When CuMgInTe3 in I-42d is calculated with r2SCAN+rVV10, the B0 is 47 GPa.
When V4FeGa in C2/m is calculated with Meep, on r2SCAN, the polarization extinction ratio (PER) of the wire grid at 248 nm is 25.4 dB and the wire grid polarizer transmission (248 nm) is 52 %.
When the (110) surface of Pd5Se4 in I4/m is calculated with DFT (r2SCAN), the electron work function is 5.14 eV.
When Nb3SBr4Cl3 in P3m1 is calculated with hybrid DFT (HSE06), the theoretical minimum direct energy gap is 1.61 eV.
Experiment gives CdFe2O4 (Fd-3m) a band gap of 2.3 eV (n-type electrode). We ran r2SCAN+U on spinel cadmium iron oxide in Fd-3m and found that its theoretical energy band gap is 2.40 eV.
We ran r2SCAN+rVV10 on Hg2Zn2TeSe3 in C2 and found that its E_form is -0.47 eV/atom.
Measurements on Cu2Mn3O8 (C2/m) find a volume of 10.04 Å³/atom (diffraction). We ran DFT (r2SCAN) on Cu2Mn3O8 in C2/m and found that its mean atomic volume is 10.0 Å3/atom.
We ran r2SCAN+rVV10 on ScPtBi in F-43m and found that its daylight transmittance at a film thickness of 200 nm is 0.00 %, its negative of the ratio of the real to the imaginary part of the permittivity at 555 nm is 0.00, its spectral reflectance at 555 nm is 49 % and its difference in reflectivity between polarization directions at a wavelength of 555 nm is 0 points.
When the (101) surface of BaAg2Te2 in Pnma is calculated with DFT (r2SCAN), the surface formation energy is 0.43 J m-2.
We ran r2SCAN+rVV10 on ordered GaAs0.25P0.75(100) surface in Amm2 and found that its surface formation energy is 0.99 J m-2.
When tantalum monosulfide (TaS) in P-6m2 is calculated with r2SCAN, for the best-conducting or the mean polarisation, the energy of the lowest-lying plasmon mode for the most conducting or the mean polarization is 2.07 eV.
We ran DD-RSH-CAM with spin-orbit coupling on chalcopyrite lithium indium ditelluride and found that its theoretical DD-RSH-CAM minimum direct gap minus fundamental gap is 0.00 eV.
When ordered GeTe0.25S0.75 in P-1 (gap: HSE06, wavelength: 589, thickness: 500) is calculated with r2SCAN+rVV10, the theoretical Kane energy at the minimum direct band gap is 0.05 eV.
We ran G0W0 with spin-orbit coupling on Mg2ZnTe3 in Cc and found that its theoretical energy band gap is 3.28 eV.
We ran DFT (r2SCAN) on SbCl2F in P21/c and found that its theoretical density is 3.34 g/cm³, its energy above the convex hull of competing phases is 15 meV/atom and its cohesive energy of the solid is 3.01 eV/atom.
When Th2Zn17-type Y2Fe17 is calculated with r2SCAN+DMFT at 600 K with a fixed double counting, paramagnetic, with an assumed rate for phonons, the DMFT resistivity at 600 K is 98 μΩ-cm.
We ran r2SCAN+rVV10 on Cs2Mg3SnP4 in Cm and found that its theoretical density is 3.50 g/cm³, its energy above the convex hull of competing phases is 15 meV/atom and its cohesive energy of the solid is 3.13 eV/atom.
We ran DFT (r2SCAN) on YCo2Ga3 in Cmcm and found that its B0 is 111 GPa.
When KV3O7 in Pmmn (temperature: 300) is calculated with DFT (r2SCAN), the relative weight of four-phonon processes in the scattering of heat-conducting phonons at room temperature (r2SCAN Boltzmann transport) is 13.0 % and the MFP below which phonons contribute 50% of κ_lat at room temperature (r²SCAN, BTE) is 2.7 nm.
We ran r2SCAN+rVV10 on chalcopyrite CdSiSb2(116) surface and found that its surface formation energy is 0.65 J m-2.
We ran DFT (r2SCAN) on Nb3W in Fm-3m and found that its B0 is 208 GPa.
When NdMoO4Br in P-1 is calculated with hybrid DFT (HSE06) (remark: 4f levels left out), the theoretical minimum direct energy gap is 3.38 eV and the theoretical Eg^SOC is 2.96 eV.
When normal spinel magnesium thioindate is calculated with phonons at Γ and the response to a field (r2SCAN+rVV10), the AMSET input static dielectric constant ε0 is 11.2 and the effective POP energy is 41 meV.
When Y3MgN in Pm-3m (temperature: 300) is calculated with self-consistent phonons (a learned potential corrected by r2SCAN, on DFT's structure as the potential relaxed it when warm), the SCPH lowest static phonon frequency of the superlattice at room temperature with an interatomic potential corrected to the r2SCAN level is 16 cm⁻¹, the lowest static phonon frequency among unit-cell-doubling modes at room temperature from SCPH using an r²SCAN-corrected interatomic potential is 16 cm⁻¹, the lowest static optical phonon frequency at Γ (SCPH, r²SCAN-corrected potential, 300 K) is 119 cm⁻¹, the anharmonicity measure σ including zero-point motion at room temperature from SCPH with an r2SCAN-corrected potential is 0.20, the mean atomic volume at room temperature by SCPH with an r²SCAN-corrected machine-learned force field is 23.46 Å3/atom and the vibrational contribution to the free energy at room temperature by SCPH with an interatomic potential corrected to the r2SCAN level is -14.3 meV/atom.